Sn2NTe (space group Pmm2) / LAK / near-Fermi-level density of states (DOS, window half-width ≈ 0.2 eV): 0.330 states/eV per atom
NiFe (space group P4/mmm) / DFT (PBE) / near-Fermi-level density of states (DOS, window half-width ≈ 0.2 eV): 1.095 states/eV per atom / spin polarization near the Fermi level: -45.64 % / highest spin moment of any atom: 2.378 μB [lab value: NiFe (alloy, Fm-3m): ordered moment 2.6 μB (for Fe, neutron diffuse scattering)]
TbSnAs (space group P-6m2) / DFT (LDA) / near-Fermi-level density of states (DOS, window half-width ≈ 0.2 eV): 2.741 states/eV per atom / average vF: 1.311 10⁵ m/s / spin polarization near the Fermi level: -77.45 % / highest spin moment of any atom: 6.520 μB
RuCo (space group Pm), +1.5% biaxial strain in the (001) plane / DFT (PBEsol) / near-Fermi-level density of states (DOS, window half-width ≈ 0.2 eV): 1.386 states/eV per atom / spin polarization near the Fermi level: -10.60 % / highest spin moment of any atom: 1.515 μB / E_strained − E_unstrained: 10.32 meV/atom / average in-plane stress (tensile positive): 8.807 GPa